First-principles data

1. InGaAl2O6 [Cm]: MACE-MPA-0 (machine-learned potential) volume 11.1 A^3/atom
2. NiPdGe2 [No. 31]: PET-OMat-S (machine-learned potential) volume 15.2 A^3/atom
3. WAl6O12 [No. 148]: DFT-r2SCAN volume 9.0 A^3/atom
4. hcp Re: MACE-MPA-0 (machine-learned potential) volume 15.2 A^3/atom; vs expt.: volume = 14.71 Å³/atom (diffraction)
5. Mg4Sn2SiGeN8 [P1]: DFT-r2SCAN volume 12.5 A^3/atom
6. hcp Al [P63/mmc]: EAM (force field) volume 17.0 A^3/atom; vs expt.: Al (Fm-3m): volume = 16.41 Å³/atom (diffraction)
7. Al2Ru [No. 139]: DFT-PBEsol volume 13.7 A^3/atom
8. Nb3Te4 [P63/m]: DFT-PBE volume 26.5 A^3/atom; vs expt.: volume = 25.69 Å³/atom (diffraction)
9. Ga2In4P3As3 [No. 8]: PET-OMat-S+D3(BJ) (machine-learned potential) volume 25.2 A^3/atom
10. LiZr [No. 129]: PW91 volume 21.6 A^3/atom
11. CdLi2SiGe2 [No. 160]: DFT-PBE volume 19.3 A^3/atom
12. In3GaPAs2Sb [Pm]: DFT-PBEsol volume 27.6 A^3/atom
13. alpha-SnO [P4/nmm]: vdW-DF-C09 volume 17.7 A^3/atom; vs expt.: volume = 18.13 Å³/atom (296 K, diffraction)
14. AlMgSi4 [No. 10]: WC volume 18.2 A^3/atom
15. Zn4MgS4Se [No. 160]: DFT-PBEsol volume 20.5 A^3/atom
16. coloradoite (HgTe): DFT-r2SCAN volume 35.5 A^3/atom; vs expt.: volume = 33.50 Å³/atom (diffraction)